Calculated properties

formula & symmetry & case & measured & functional & remark & result \\
\hline
Li3Zr3PdPt2Ga3 & Imm2 & - & - & PET-OMat-S+D3(BJ) (machine-learned potential) & - & mean atomic volume 15.3 Å³/atom \\
Ta2InC & R3m & with the lattice vectors of Hf2InC & - & mBEEF & - & DOS within ~0.2 eV of E_F 0.412 states/eV per atom; average v_F 4.738 10⁵ m/s \\
Cs3RbCa4As2Sb2 & I4mm & - & - & LDA & - & mean atomic volume 36.8 Å³/atom \\
Zr3C2 & R-3m & with the lattice vectors of Ta3C2 & - & r2SCAN & - & phonon-limited basal-plane resistivity at 300 K 17.83 μΩ·cm; c-axis ρ_e-ph at 300 K 17.29 μΩ·cm; electron-phonon coupling strength λ 0.203; electronic MFP λ_e (T = 300 K) 11.86 nm \\
double perovskite Cs2NaYCl6 & - & - & a = 10.732 Å (X-ray powder diffraction) & HSE06 & - & lattice parameter a 10.83 Å; calculated density 3.085 g/cc; nearest-neighbor distance averaged over all atoms 2.884 Å \\
AgCNS & C2/c & - & - & PBEsol & - & total (electronic + ionic) dielectric constant 13.1 \\
AgLiMgO2 & C2/m & - & - & r2SCAN & - & calculated E_g 0.96 eV \\
PdPtNi2 & P4/mmm & - & - & r2SCAN & - & magnetic moment per atom 0.64 Bohr magnetons per atom \\
Ca2NiPtGa & Imm2 & at 3 GPa & - & MACE-MPA-0 (machine-learned potential) & without LO-TO splitting & ω_max(Γ) 207 cm⁻¹ \\
ordered Mg0.2Zn0.8Te & R-3m & - & - & SevenNet-0 (machine-learned potential) & - & formation energy -0.33 eV atom⁻¹ \\
L12 Cu3Ag & Pm-3m & - & - & HSE06 & without LO-TO splitting & ω_max(Γ) 208 cm⁻¹ \\
ScWF6 & Fm-3m & - & - & SevenNet-0 (machine-learned potential) & - & VRH shear modulus G 24.08 GPa; VRH-averaged elastic modulus E 65.15 GPa; elastic constant C11 167.9 GPa; elastic constant C12 26.73 GPa; elastic constant C44 9.35 GPa; Hill-averaged Poisson ratio 0.353 \\